At the rVV10 level, ordered WS₀.₇₅Se₁.₂₅ (P3m1, no. 156) (biaxially strained by +1.2% in the (0001) plane) shows an elastic strain energy of 4.091 meV/atom and a direction-averaged in-plane stress σ_ip (positive for tension) of 2.644 GPa.
According to HSE06, LiMoOsAl (F4̄3m, no. 216) (biaxially strained by -2.4% in the (001) plane) (remark: without LO-TO splitting) has a highest phonon wavenumber at q = 0 (without LO–TO splitting) of 499 1/cm.
According to r²SCAN, CeCuOS (P4/nmm) has a magnetic moment per atom of 0.25 Bohr magnetons per atom.
At the PET-MAD-S 1.6 (machine-learned potential) level, wurtzite cadmium(II) selenide shows a mean atomic volume of 28.8 A^3/atom. Experiment gives it a volume of 28.05 Å³/atom (diffraction).
According to r²SCAN+D3(BJ), WSSe (P6̄m2, no. 187) (applied [11̄00]–[0001] shear of +2.4%) has a computed energy band gap of 0.82 eV. Experimentally, WSSe (P3m1) has an optical gap of 1.89 eV (film, 1 layer, 4 K, reflectance contrast and photoluminescence).
At the HSE06 level, Ca₂MgNBi (P4/mmm, no. 123) shows a mean atomic volume of 21.3 A^3/atom.
According to PBEsol, SnGe3Si (Imm2) has a computed energy band gap of 0.00 eV.
At the PBEsol level, ordered Ta₀.₆Nb₀.₄ (I4/mmm, no. 139) shows an elastic stiffness constant C33 of 283.4 GPa, an elastic stiffness constant C44 of 51.46 GPa, an unscreened plasma energy averaged over polarisation directions of 8.604 eV, a Drude plasma frequency for light polarized in the basal plane of 8.773 eV, a c-axis Drude plasma frequency of 8.256 eV and a ρ × λ (directional average) of 4.272 10⁻¹⁶ Ω m².
At the r²SCAN+D3(BJ) level, YHTeSe (Pm, no. 6) shows an E_form of -1.15 eV atom⁻¹.
At the PBEsol level, ordered KMgAs₀.₅P₀.₅ (P4mm, no. 99) (superlattice period 1 + 1) shows an ε(0) of 11.7.
According to PET-OMat-S (machine-learned potential), Ce3Ni2O6 (I4/mmm) has a mean atomic volume of 13.2 A^3/atom.
According to optB88-vdW, MoSi2-type Cr₂Al has a mean atomic volume of 12.5 A^3/atom.
At the r²SCAN+rVV10 level, NbTaV (Imma) shows an E_form of 0.06 eV atom⁻¹.
At the SCAN level, Fr2K6Te3Se (Fmm2) (remark: doubtful: it includes the strain energy of another functional's geometry) shows an E_form of -1.14 eV atom⁻¹.
According to PBEsol, ordered In₀.₅Al₀.₂₅Ga₀.₂₅S (C2, no. 5) has an ε(0) of 22.4.
According to HSE06, MgGa₂SeS₂Te (P1, no. 1) has a computed energy band gap of 2.87 eV.
According to r²SCAN, ZrAl₂ (zirconium dialuminide) (P6/mmm, no. 191) has a mean atomic volume of 17.9 A^3/atom.
At the LDA level, MgBeGe₂P₄ (I4̄, no. 82) (biaxially strained by -1% in the (110) plane) shows a computed direct gap E_g,dir of 1.078 eV.
At the MACE-MPA-0 (machine-learned potential) level, Rh₂Cu₃ (R3̄m, no. 166) shows a Hill shear modulus of 61.88 GPa, an aggregate Young's modulus Y (VRH) of 160.5 GPa, an elastic stiffness constant C11 of 211.6 GPa, an elastic stiffness constant C12 of 83.54 GPa, an elastic stiffness constant C13 of 86.36 GPa and an elastic stiffness constant C33 of 256.4 GPa.
At the r²SCAN level, ordered Mg₀.₂Cd₀.₈Se (I4̄m2, no. 119) shows an electron effective mass m* of 0.13 m0.
At the HSE12s level, W₃VCN (Imm2, no. 44) (biaxially strained by -3% in the (010) plane) shows a mean atomic volume of 11.0 A^3/atom.
At the LDA level, Y₃AsS₂ (P3̄m1, no. 164) shows an E_form of -2.07 eV atom⁻¹.
At the PET-OMat-S (machine-learned potential) level, LaCN2I (P21/m) shows a mean atomic volume of 18.8 A^3/atom.
At the rVV10 level, InAlCl6 (C2) shows a hole conductivity effective mass (directional harmonic mean) of 2.071 m0, a Hill shear modulus of 9.96 GPa, an aggregate Young's modulus Y (VRH) of 25.63 GPa and a ν (Hill average) of 0.287.
At the PET-OMat-S+D3(BJ) (machine-learned potential) level, Ba3HfZrTiO9 (P3m1) (-1% biaxial strain in the (0001) plane) (remark: without LO-TO splitting) shows a highest phonon wavenumber at q = 0 (without LO–TO splitting) of 792 1/cm.
According to MACE-MPA-0 (machine-learned potential), Ir₂Si (Fm3̄m, no. 225) has a lowest optical phonon frequency at Γ (imaginary shown as negative) of 139.7 1/cm.
At the PBEsol level, Ti₆Ga₂C (P4/mmm, no. 123) (uniaxially strained by -2% along [001]) shows a computed energy band gap of 0.00 eV.
At the LDA+U level, LiAg3HfSe4 (P-43m) (remark: without LO-TO splitting) shows a highest phonon wavenumber at q = 0 (without LO–TO splitting) of 235 1/cm.
At the LDA level, ordered GaAs₀.₈P₀.₂ (Imm2, no. 44) shows a hole conductivity effective mass (directional harmonic mean) of 0.088 m0.
At the SCAN level, wurtzite carborundum (uniaxially strained by +0.8% along [11̄00]) shows a computed direct gap E_g,dir of 4.425 eV. Experimentally, unstrained SiC (cubic, F-43m) has a smallest direct gap of 6.0 eV (300 K).
According to PET-OMAD-S (machine-learned potential), Y₂BiSbO₈ (Cmmm, no. 65) has a lowest optical phonon frequency at Γ (imaginary shown as negative) of 21.57 1/cm.
According to r²SCAN, Ti₂TaIr (P4₂/mmc, no. 131) has a phonon-limited basal-plane resistivity at 300 K of 75.54 micro-ohm cm, a c-axis ρ_e-ph at 300 K of 81.32 micro-ohm cm, a dimensionless electron–phonon coupling λ_el-ph of 0.952 and a 300 K electron mean free path of 1.882 nm.